Q: What does DFT (r2SCAN) give for double perovskite Sr2ZnWO6 in P2_1/c, no. 14?
A: The magnetic moment is 0.0 μB per atom.

Task: estimate the DFT (r2SCAN) result for the (01-14) surface of Ba3Pt2Zn2As4 in P-3m1.
Answer: work function φ 3.7 eV

Q: What does r2SCAN+rVV10 give for the (112) surface of Ga2SnTe in I-42d?
A: The E_surf is 0.7 J/m².

Task: estimate the DFT (r2SCAN) result for Cu2SnTe2S in Imm2.
Answer: formation energy from the elements -0.2 eV atom⁻¹

Task: estimate the r2SCAN+rVV10 result for Ba8Bi4O3 in C2.
Answer: formation energy from the elements -1.8 eV atom⁻¹

Q: What does DFT (r2SCAN) give for tetragonal BeCN2 in I-4m2, no. 119?
A: The ε_∞ (r2SCAN) is 3.51.

Q: What does DFT (r2SCAN) give for rhombohedral InHf4N3 in R3m, no. 160?
A: The bulk modulus B_0 is 198 GPa.

Q: What does DFT (r2SCAN) give for orthorhombic Sr2ScGaO5?
A: The magnetic moment is 0.0 μB per atom.

Task: estimate the DFT (r2SCAN) result for orthorhombic HfTaB2 in Amm2, no. 38.
Answer: formation energy from the elements -0.8 eV atom⁻¹

Q: What does r2SCAN's bands fitted to HSE06's (with spin-orbit coupling) give for kesterite Cu2ZnGeS4 in I-4?
A: The HSE06+SOC band gap of the bands used is 1.95 eV.

Task: estimate the r2SCAN+U with independent particles and HSE06's gap result for pyrochlore Mn2In2O7 (gap: HSE06, wavelength: 589, thickness: 200).
Answer: spread in the absorption edge across light polarizations 0.00 eV, α at λ = 589 nm 0.00 per μm, maximum theoretical power conversion efficiency (PCE) of a solar absorber layer 200 nm thick 2.0 %, electronic contribution to the relative permittivity at the independent-particle level 6.02 and Abbe's number 11.3

Task: estimate the DFT (PBEsol) result for Ag2SiO3 in P212121.
Answer: formation energy from the elements -1.4 eV atom⁻¹

Task: estimate the DFT (r2SCAN) result for hexagonal Sc2Co2Ni15 in P6_3/mmc, no. 194.
Answer: maximum local magnetic moment 1.95 Bohr magnetons, saturation magnetic polarisation J_s 0.58 T, magnitude of the spin polarization at the Fermi level 70 % and energetic preference for ferromagnetism over the lowest-lying alternative ordering 19 meV per magnetic atom

Task: estimate the an optimally tuned hybrid (PBE-based) result for orthorhombic Sr2PbO4 in Pbam, no. 55.
Answer: optimally tuned short-range exact-exchange fraction 19.5 % and Wannier spread Ω of the orbital used for tuning 1.21 Å²

Q: What does HSE06+D3 give for orthorhombic Cs2Te in Pnma, no. 62?
A: The formation energy from the elements is -1.2 eV atom⁻¹.
When Cs2Te (Pnma) is measured, the formation enthalpy is -363 kJ/mol (at 298.15 K, by solution calorimetry).

Q: What does DFT (r2SCAN) give for rhombohedral SrRu2O8 in R-3, no. 148?
A: The smallest principal plasma frequency ħω_p is 0.60 eV, the second-largest principal plasma energy ħω_p as a fraction of the largest is 1, the fraction of incident solar radiation absorbed by a flat surface is 82 %, the daylight transmittance at a film thickness of 10 nm is 86 %, the plasmonic quality factor −ε_1/ε_2 at 633 nm is 0.00 and the reflectivity at 633 nm is 18 %.

Task: estimate the DFT (r2SCAN) result for tetragonal Sc2CoGe2 in P4/mbm, no. 127.
Answer: mass density 5.74 g/cm³, E_hull (compound itself excluded from the hull) 74 meV per atom, E_coh 4.80 eV atom⁻¹ and DOS at E_F 0.46 per eV per atom

Q: What does r2SCAN+rVV10 give for Cu2CdSnTe3S in Cm?
A: The r2SCAN Boltzmann-transport lattice thermal conductivity κ_l along the best-conducting direction at 300 K is 4.39 W/m·K.

Q: What does Boltzmann equation in r2SCAN+U, with Cr's mass set to 238 give for orthorhombic CrUO4 in Pbcn, no. 60 (temperature: 300, mass of: Cr, mass: 238.0)?
A: The average frequency-normalised phonon broadening at 300 K from Boltzmann transport in r2SCAN+U with a modified mass for one element is 1.07 %, the κ_C/(κ_P + κ_C) at T = 300 K (phonon BTE, r2SCAN+U, mass substitution on one element) is 3.05 %, the τ_4ph⁻¹/τ_tot⁻¹ of heat-carrying modes (300 K, BTE, r²SCAN+U, modified mass for one element) is 2.4 % and the mean free path above which phonons carry half of the heat at 300 K (Boltzmann transport equation, r²SCAN+U, altered mass for one element) is 75.9 nm.

Q: What does DFT (PBEsol) give for the (102) surface of CaMg4Ir in Pmma?
A: The E_surf is 0.8 J/m².

Task: estimate the DFT (r2SCAN) result for cubic TiNbTc2 in Fm-3m, no. 225.
Answer: bulk modulus B_0 234 GPa

Q: What does Boltzmann equation in r2SCAN, with Os's mass set to 101.1 give for cubic OsSn in P2_13, no. 198 (temperature: 300, grain: 50, mass of: Os, mass: 101.1)?
A: The mean LTC at 300 K and 50 nm grain size from BTE calculations with the r2SCAN meta-GGA after changing one element's atomic mass is 2.92 W/m·K.

Task: estimate the hybrid DFT (HSE06) result for rhombohedral MgCdO2 in R-3m, no. 166.
Answer: calculated electronic band gap 3.0 eV

Q: What does DFT (r2SCAN) give for the rhombohedral Ba3La4O9(01-12) surface in R3, no. 146 (remark: perhaps lowered by a distortion)?
A: The E_surf is 0.7 J/m².